{"compound": "Co5PdGe2Si", "space_group": "Amm2", "system": "on the lattice of Pt5PdGe2Si", "method": "GGA-PBEsol", "density of states within about 0.2 eV of the Fermi level [states/eV per atom]": 1.230, "spin polarisation near the Fermi level [%]": -77.84, "largest spin moment on one atom [μB]": 1.398}
{"compound": "CdHgIn2Al2O8", "space_group": "Pm", "system": "-1.6% biaxial strain in the (001) plane", "method": "GGA-PBE", "lattice constant a [Å]": 5.712, "lattice constant b [Å]": 3.298, "lattice constant c [Å]": 9.520, "density [g/cm³]": 6.848, "mean distance to the nearest neighbour [Å]": 2.017, "shortest distance from In to its first shell of neighbours [Å]": 2.168}
{"compound": "TiZr2S6 (titanium zirconium sulfide)", "system": "two-dimensional structure, uniaxial strain of -2.4% in the sheet plane, transverse to the shortest primitive vector", "method": "GGA-PBEsol", "transverse strain in the plane [%]": 0.513}
{"compound": "CdZnSe2", "space_group": "P3m1", "method": "GGA-PBEsol", "energy relative to the Pmc21 structure [meV/atom]": 15.51}
{"compound": "PdPt2Ni", "space_group": "Pmmm", "system": "-3.6% uniaxial strain along [010]", "method": "LDA", "density of states within about 0.2 eV of the Fermi level [states/eV per atom]": 1.708, "mean Fermi velocity [10⁵ m/s]": 2.808, "largest spin moment on one atom [μB]": 0.000}
{"compound": "RuNiSi4 (ruthenium nickel silicide)", "space_group": "R-3m", "system": "under an applied pressure of 3 GPa", "method": "RPBE", "density of states within about 0.2 eV of the Fermi level [states/eV per atom]": 0.343}
{"compound": "Ba2ZrTiO6", "space_group": "P4/mmm", "system": "-1.6% uniaxial strain along [001]", "method": "GGA-PBE", "volume [Å³/atom]": 14.0}
{"compound": "CNZr2", "space_group": "R-3m", "method": "GGA-PBE", "density of states within about 0.4 eV of the Fermi level [states/eV per atom]": 0.258, "energy relative to the P-3m1 order [meV/atom]": -26.93}
{"compound": "Cu3Mg2CdSb4 (copper magnesium cadmium antimonide)", "space_group": "P-42m", "method": "LDA+SOC", "density of states within about 0.2 eV of the Fermi level [states/eV per atom]": 0.400}
{"compound": "carborundum", "space_group": "P63/mmc", "system": "+2% strain along [11-20], no Poisson relaxation", "method": "CHGNet 0.3.0 (machine-learned potential)", "lowest optical phonon at the zone centre (negative if imaginary) [cm⁻¹]": 200.2}
{"compound": "2H-WSe2", "space_group": "P63/mmc", "system": "-0.5% biaxial strain in the (0001) plane", "method": "GW (G0W0 from PBE)", "remark": "doubtful", "computed band gap [eV]": 1.59, "lab value": "unstrained WSe2 (2H, P63/mmc): band gap 1.3 eV (time-resolved ARPES)"}
{"compound": "HfNbAlC", "space_group": "P-6m2", "method": "GGA-PBEsol", "formation energy [eV/atom]": -0.65}